r2SCAN+SOC predicts that Au2Sb [P63/mmc] has an enthalpy of formation of 0.03 eV/atom. r²SCAN predicts that lanthanum manganese rhodium germanide (LaMnRhGe2) [I-4m2, No. 119] has a density of states within about 0.4 eV of the Fermi energy of 0.484 states/eV per atom and a max. atomic spin moment ms of 3.519 Bohr magnetons. r²SCAN gives the Ag2CdSiSe2Te2(110) surface [Fmm2, No. 42] (9.1 Å film) a calculated direct gap Eg,dir of 1.359 eV. PBEsol gives the neutral point defect V_W (site 2 of 2) in tantalum tungsten carbide (Ta2W3C5) [Amm2, No. 38] (30-atom cell) a density of states within about 0.4 eV of the Fermi energy of 0.440 states/eV per atom. PBEsol gives ordered Na0.5Li0.5B6C [Pm, No. 6] a compression modulus of 196 GPa. revTPSS gives davemaoite (CaSiO3) [Pm-3m, No. 221] a calculated largest spacing between adjacent energy levels near the Fermi level of 4.179 eV and a calculated E_LUMO − E_HOMO of 4.179 eV. r2SCAN50 predicts that Fe substituting for Ni in Ni2SiO4 [Fd-3m] (1 in 8) has a calculated largest spacing between adjacent energy levels near the Fermi level of 7.764 eV, a calculated E_LUMO − E_HOMO of 7.764 eV, a net spin magnetization integrated over the cell of 18 Bohr magnetons and a max. atomic spin moment ms of 3.736 Bohr magnetons. TM predicts that the neutral point defect V_Pt (site 3 of 4) in Hf2TiPt9 intermetallic [P4/mmm, No. 123] (24-atom cell, from the pure elements) (remark: doubtful: it includes the strain energy of another functional's geometry) has an E_form of 2.82 eV. r2SCAN+D3(BJ)-ATM+SOC gives the (100) surface of magnesium lanthanum palladium silicide (MgLaPdSi2) [I-4m2, No. 119] (8.3 Å film) a density of states within about 0.2 eV of the Fermi energy of 0.506 states/eV per atom. MACE-MPA-0 (machine-learned potential) gives CaSc4Ni5 intermetallic [P4/mmm, No. 123] a lowest zone-center optical phonon frequency (negative if imaginary) of 47.08 cm⁻¹. sX-LDA predicts that a sheet of HfZrS2Se2 [Cm] (3 layers) has a calculated direct gap Eg,dir of 1.007 eV. vdW-DF-C09 gives La3Ag2Al4 intermetallic [C2/m, No. 12] (remark: doubtful: it includes the strain energy of another functional's geometry) an enthalpy of formation of -0.40 eV/atom. vdW-DF2 gives a sheet of VCl3 [R-3] (1 layer) a calculated E_gap of 0.00 eV. Measurements on VCl3 (R-3) find a band gap of 2.08 eV (film, 1 layer, 4.3 K, scanning tunnelling spectroscopy). r2SCAN+rVV10 predicts that the (10-10) surface of CoPtCu4 [P-3m1] (13.5 Å film) has an electron work function of 4.81 eV. SOGGA predicts that the point defect N_C (next to 4 Si) in ordered Ge0.5SiSn0.5C [Pmm2, No. 25] (1 in 8) has a substitution energy of -0.79 eV. HSE12 gives a (110) film of WMoGe4 (about 9 Å thick, with Ta for the outermost Mo) a calculated E_gap of 0.00 eV. PBEsol predicts that ordered K0.5Rb1.5NaIrBr6 [Cm, No. 8] (remark: doubtful) has a directional harmonic mean hole mass ⟨1/mh*⟩⁻¹ of 2.474 m₀. r²SCAN predicts that the point defect Pb_Ba in barium mercury tin sulfide (BaHgSnS4) [Ama2, No. 40] (1 in 4) has a change in average atomic volume of -2.265 %. PBEsol gives ordered Sc0.1Ga0.1Al0.8N [C2/m, No. 12] an enthalpy of formation of -1.32 eV/atom. HSE06 gives the point defect S_O in Y5Ge3O [P63/mcm, No. 193] (1 in 4) a density of states within about 0.4 eV of the Fermi energy of 0.349 states/eV per atom. HSE12s gives the (110) surface of Ag4Al3 intermetallic [C2/m, No. 12] (8.3 Å film) an electron work function of 4.21 eV. LDA gives the In3As2Sb(110) surface [Cmc21, No. 36] (13.0 Å film) a calculated direct gap Eg,dir of 0.550 eV. optB86b-vdW gives the neutral point defect Ti_Mo in Ti2MoBi intermetallic [P4/mmm, No. 123] (32-atom cell) a density of states within about 0.4 eV of the Fermi energy of 0.801 states/eV per atom. optB88-vdW gives a (001) film of Ti4CSb2 (about 14 Å thick (on the ordered crystal's own axes)) a density of states within about 0.2 eV of the Fermi energy of 0.975 states/eV per atom.